InTe2O5F (C2221): theory against experiment

Volume. Calculations give 14.77 Å³/atom with r2SCAN meta-GGA. Measurements give 14.30 Å³/atom (293 K, diffraction).